Relaxed structures from a DFT study of interstitial Au in Ga2O3 (R-3c)

They can include metastable forms and reference structures, such as a clean host or a free molecule. Learned potentials proposed many of the starting structures, and made any amorphous part.

A periodic cell (AuGa32O48, charge +1), relaxed in r2SCAN with forces of up to 0.27 eV/Å left:
81
Lattice="-4.9855 -8.6352 0 -9.971 0 0 -4.9855 -2.8784 -8.9624" pbc="T T T"
Ga -14.961 -8.648 -8.673
Ga -12.437 -4.317 -8.688
Ga -7.483 -4.326 -8.654
Ga -9.984 -8.61 -8.42
O -14.174 -7.065 -7.895
O -6.508 -5.825 -7.939
O -11.468 -5.747 -7.859
O -14.193 -4.442 -7.921
O -13.988 -10.056 -7.826
O -8.973 -10.061 -7.803
O -16.686 -8.766 -7.827
O -11.733 -8.738 -7.782
O -9.199 -7.036 -7.792
O -9.21 -4.431 -7.822
O -11.707 -2.756 -7.832
O -6.769 -2.722 -7.845
Ga -5.002 -2.878 -7.084
Ga -7.457 -7.198 -6.997
Ga -12.468 -7.149 -6.993
Ga -9.981 -2.85 -7.018
Ga -14.962 -5.777 -6.656
Ga -17.451 -10.065 -6.413
Ga -12.475 -10.021 -6.421
Ga -9.958 -5.724 -6.425
O -5.947 -4.17 -5.96
O -13.204 -5.831 -5.65
O -15.727 -10.187 -5.599
O -10.728 -10.156 -5.603
O -13.236 -8.466 -5.577
O -8.258 -8.491 -5.602
O -15.922 -7.207 -5.637
O -10.963 -7.147 -5.605
O -8.221 -5.874 -5.575
O -10.699 -4.164 -5.602
O -13.487 -2.865 -5.64
O -8.497 -2.796 -5.61
Ga -7.567 -4.229 -4.883
Ga -14.968 -8.638 -4.762
Ga -10.009 -8.561 -4.777
Ga -12.405 -4.249 -4.791
Ga -7.553 -7.272 -4.169
Ga -12.473 -7.194 -4.158
Au -5.212 -5.232 -4.155
Ga -9.949 -2.851 -4.173
Ga -4.939 -2.663 -4.194
O -6.474 -8.653 -3.369
O -11.48 -8.645 -3.366
O -9.28 -7.304 -3.365
O -11.728 -5.612 -3.367
O -8.959 -4.318 -3.387
O -3.761 -3.969 -3.364
O -6.682 -3.04 -3.432
O -4.182 -1.2 -3.35
O -11.605 -2.952 -3.329
O -9.167 -1.337 -3.345
O -14.139 -7.439 -3.242
O -6.92 -5.906 -3.049
Ga -9.986 -5.74 -2.549
Ga -7.431 -1.475 -2.547
Ga -2.465 -1.435 -2.521
Ga -4.974 -6.023 -2.052
Ga -14.901 -8.759 -1.932
Ga -9.967 -8.624 -1.937
Ga -7.482 -4.382 -1.938
Ga -12.443 -4.298 -1.928
O -10.707 -4.468 -1.155
O -8.195 -2.784 -1.169
O -5.938 -1.471 -1.15
O -13.178 -8.793 -1.089
O -8.233 -8.773 -1.119
O -10.733 -7.079 -1.115
O -8.489 -5.773 -1.065
O -3.244 -2.746 -1.095
O -10.952 -1.47 -1.117
O -13.381 -5.736 -1.032
O -5.75 -4.508 -1.04
O -5.707 -7.26 -0.916
Ga -9.938 -2.904 -0.402
Ga -12.43 -7.219 -0.262
Ga -7.516 -7.226 -0.267
Ga -4.975 -2.891 -0.293

A periodic cell (AuGa32O48, charge +2, atomic moments summing to 1 μB), relaxed in r2SCAN with forces of up to 0.14 eV/Å left:
81
Lattice="-4.9855 -8.6352 0 -9.971 0 0 -4.9855 -2.8784 -8.9624" pbc="T T T"
Ga -17.445 -10.047 -8.789
Ga -9.992 -8.63 -8.787
Ga -14.97 -8.603 -8.679
Ga -12.493 -4.308 -8.691
Ga -7.506 -4.31 -8.663
O -14.035 -10.088 -7.904
O -11.731 -8.793 -7.931
O -9.219 -7.076 -7.926
O -14.237 -7.017 -7.906
O -11.494 -5.724 -7.893
O -6.514 -5.748 -7.859
O -14.233 -4.389 -7.897
O -9.257 -4.424 -7.884
O -6.756 -2.749 -7.839
O -9.054 -9.991 -7.739
O -16.616 -8.737 -7.678
O -11.746 -2.804 -7.743
Ga -12.476 -7.205 -7.3
Ga -7.524 -7.148 -7.025
Ga -9.974 -2.876 -7.007
Ga -5.022 -2.859 -7.024
Ga -12.485 -10.089 -6.489
Ga -14.997 -5.723 -6.455
Ga -9.998 -5.731 -6.502
Ga -17.469 -10.03 -6.21
O -13.299 -8.506 -5.786
O -10.926 -7.244 -5.763
O -8.296 -5.875 -5.689
O -13.218 -5.797 -5.731
O -15.718 -10.202 -5.567
O -10.79 -10.169 -5.583
O -8.255 -8.455 -5.561
O -15.938 -7.141 -5.554
O -10.75 -4.204 -5.595
O -5.769 -4.172 -5.602
O -8.496 -2.853 -5.62
O -13.499 -2.833 -5.612
Ga -14.971 -8.617 -4.811
Ga -9.994 -8.622 -4.797
Ga -12.483 -4.253 -4.838
Ga -7.549 -4.317 -4.823
Ga -12.458 -7.187 -4.687
Ga -7.544 -7.199 -4.198
Ga -5.028 -2.85 -4.218
Ga -10.004 -2.818 -4.185
O -13.969 -7.397 -3.476
O -11.61 -8.565 -3.374
O -6.492 -8.603 -3.371
O -9.313 -7.334 -3.362
O -11.726 -5.77 -3.371
O -7.15 -5.579 -3.408
O -3.853 -4.158 -3.418
O -11.711 -2.976 -3.366
O -6.735 -3.018 -3.383
O -4.276 -1.27 -3.38
O -9.093 -4.2 -3.348
O -9.233 -1.26 -3.345
Au -5.082 -5.709 -2.815
Ga -9.924 -5.688 -2.593
Ga -7.495 -1.499 -2.589
Ga -2.525 -1.421 -2.557
Ga -12.493 -7.161 -2.238
Ga -7.53 -4.3 -1.966
Ga -15.047 -8.678 -1.928
Ga -9.941 -8.654 -1.943
Ga -12.483 -4.225 -1.926
O -6.027 -1.399 -1.161
O -8.237 -8.758 -1.147
O -13.251 -8.598 -1.132
O -10.869 -7.147 -1.12
O -5.762 -7.125 -1.098
O -8.541 -5.754 -1.125
O -10.758 -4.464 -1.142
O -5.827 -4.392 -1.085
O -8.267 -2.691 -1.139
O -3.293 -2.705 -1.133
O -11.004 -1.46 -1.129
O -13.207 -5.812 -1.01
Ga -7.513 -7.194 -0.326
Ga -10.008 -2.868 -0.32
Ga -5.02 -2.845 -0.329
